Simulation summary

MgCdTe2 [#156], (11-20) facet, film 9.1 angstroms in thickness
functional: HSE06@PBE
computed direct gap E_g,dir: 2.809 eV

HfSnO4 [#65], (100) facet, film 16.9 angstroms in thickness
functional: HSE06@PBE
computed direct gap E_g,dir: 3.214 eV

Mg2Zn4S3Te3 [Cm]
functional: HSE06@PBE
computed direct gap E_g,dir: 1.512 eV

InAlPAs [#160], (11-20) facet, film 10.3 angstroms in thickness
functional: revPBE
computed direct gap E_g,dir: 1.201 eV

B6N3As2P [#157]
functional: PBEsol
remark: doubtful: the gap is so narrow that the bands may be crossed or inverted
computed direct gap E_g,dir: 0.094 eV

Al4SiO8 [#12], (001) facet, film 22.3 angstroms in thickness
functional: LDA
computed direct gap E_g,dir: 2.470 eV
experimental value: bulk Al4SiO8 (mullite, Pbam): band gap = 7.7 eV (single crystal, electron energy loss)

Ge5SSe2Te2 [#8], (010) facet, film 8.0 angstroms in thickness
functional: LDA
computed direct gap E_g,dir: 0.785 eV

reidite (zirconium silicate) [#88], (001) facet, film 7.8 angstroms in thickness
functional: HSE06@PBE
computed direct gap E_g,dir: 6.375 eV

baddeleyite-type NbNO, (010) facet, film 10.0 angstroms in thickness
functional: r²SCAN
computed direct gap E_g,dir: 1.083 eV
experimental value: NbNO (P21/c): band gap = 2.1 eV (film)

AlIn2Ga3As6 [P31m]
functional: HSE06@PBE
computed direct gap E_g,dir: 0.761 eV

TaVO5 [P21/m], (010) surface, 3.7 Å film
functional: HSE06
computed direct gap E_g,dir: 3.365 eV

hafnium titanate [#119], (100) facet, film 7.8 angstroms in thickness
functional: HSEsol
computed direct gap E_g,dir: 4.909 eV